Computed values

PBE run on cubic lanthanum aluminum oxide finished: lowest optical phonon frequency at Γ (imaginary shown as negative) = 134.6 cm^-1
PBEsol run on wurtzite cadmium(II) oxide finished: lowest optical phonon frequency at Γ (imaginary shown as negative) = 54.41 cm^-1
PET-OMAD-S (machine-learned potential) run on Nb2 O10 P1 Sb1 (Pm, #6) finished: lowest optical phonon frequency at Γ (imaginary shown as negative) = -223.0 cm^-1
SevenNet-0 (machine-learned potential) run on La1 Na1 O6 Pb2 (Amm2, #38) finished: lowest optical phonon frequency at Γ (imaginary shown as negative) = -135.1 cm^-1
revPBE+D3(BJ) run on wurtzite GaN (P63mc) finished: lowest optical phonon frequency at Γ (imaginary shown as negative) = 169.1 cm^-1
optB88-vdW run on AuO2 (gold dioxide) (R-3m, #166) finished: lowest optical phonon frequency at Γ (imaginary shown as negative) = 309.1 cm^-1
PET-MAD-S 1.6 (machine-learned potential) run on In1 N4 Sc1 Y2 (C2/m, #12) finished: lowest optical phonon frequency at Γ (imaginary shown as negative) = 114.0 cm^-1
MACE-MPA-0 (machine-learned potential) run on S3 Sn1 Sr1 (P6_3mc, #186) finished: lowest optical phonon frequency at Γ (imaginary shown as negative) = -108.9 cm^-1
PBE run on rutile titania, at 6 GPa finished: lowest optical phonon frequency at Γ (imaginary shown as negative) = 82.43 cm^-1, ⟨ε∞⟩ = 7.898, mean long-wavelength refractive index = 2.810; vs experiment: TiO2 (P42/mnm) at ambient pressure: electronic permittivity 6.34 (average over crystal directions); TiO2 (rutile, P42/mnm) at ambient pressure: refractive index 2.903 (at 589 nm, higher of two principal indices)
MACE-MPA-0 (machine-learned potential) run on β-nickel monoaluminide, +1.5% biaxial strain in the (001) plane finished: lowest optical phonon frequency at Γ (imaginary shown as negative) = 265.3 cm^-1
MACE-MPA-0 (machine-learned potential) run on Ba2AlTaO6 (barium aluminum tantalate) (P4/mmm, #123) finished: lowest optical phonon frequency at Γ (imaginary shown as negative) = 56.84 cm^-1
PBEsol run on Al1 F1 Pb1 S2 (P4/mmm, #123), +2.25% shear strain between [001] and [100] (remark: doubtful) finished: lowest optical phonon frequency at Γ (imaginary shown as negative) = -30.73 cm^-1
PET-MAD-S 1.6 (machine-learned potential) run on PbSnO2, sheet, +2% biaxial strain in its plane finished: lowest optical phonon frequency at Γ (imaginary shown as negative) = 93.58 cm^-1
MACE-MPA-0 (machine-learned potential) run on I4 Pd1 Pt1 (Pc, #7) finished: lowest optical phonon frequency at Γ (imaginary shown as negative) = 27.89 cm^-1
PET-MAD-S 1.6+D3(BJ) (machine-learned potential) run on InB7N8 (Cm) finished: lowest optical phonon frequency at Γ (imaginary shown as negative) = 33.14 cm^-1
LDA run on HfZrO4 (I-4m2) finished: lowest optical phonon frequency at Γ (imaginary shown as negative) = 125.7 cm^-1, ⟨ε∞⟩ = 4.320, mean long-wavelength refractive index = 2.078, optical birefringence (extraordinary minus ordinary) = -0.036
revPBE run on MnSe (manganese(II) selenide) (P6_3/mmc, #194) (remark: not the ground state; doubtful: it relaxed to a cell whose proportions differ from the given one's by over 8%) finished: lowest optical phonon frequency at Γ (imaginary shown as negative) = 92.60 cm^-1
PET-OMAD-S (machine-learned potential) run on Ge1 Mo1 Si1 (Pmc2_1, #26) finished: lowest optical phonon frequency at Γ (imaginary shown as negative) = 124.4 cm^-1
PBEsol run on Cd1 Hg1 Se1 Te1 (R3m, #160), on the lattice of MgHgSeTe finished: lowest optical phonon frequency at Γ (imaginary shown as negative) = 19.71 cm^-1
PET-OMAD-S (machine-learned potential) run on ordered InAs0.5Sb0.5 (P3m1, #156) finished: lowest optical phonon frequency at Γ (imaginary shown as negative) = 36.04 cm^-1
PBEsol run on rutile MgF2 (P42/mnm), -1.2% biaxial strain in the (001) plane finished: lowest optical phonon frequency at Γ (imaginary shown as negative) = 74.61 cm^-1, ⟨ε∞⟩ = 2.004, mean long-wavelength refractive index = 1.415, optical birefringence (extraordinary minus ordinary) = 0.014; vs experiment: unstrained MgF2 (P42/mnm): refractive index 1.38 (at 500 nm), size of the birefringence 0.012 (single crystal, at 589.3 nm); unstrained MgF2 (rutile, P42/mnm): electronic permittivity 1.91
MACE-MPA-0 (machine-learned potential) run on Ag1 Sn3 (P-6m2, #187) finished: lowest optical phonon frequency at Γ (imaginary shown as negative) = 13.71 cm^-1
PBEsol run on ordered Ta0.5Nb0.5C (P-6m2, #187), +1.6% biaxial strain in the (0001) plane finished: lowest optical phonon frequency at Γ (imaginary shown as negative) = 203.6 cm^-1
PBE run on wurtzite beryllium sulphide (P6_3mc, #186), at 20 GPa finished: lowest optical phonon frequency at Γ (imaginary shown as negative) = 149.7 cm^-1, ⟨ε∞⟩ = 5.593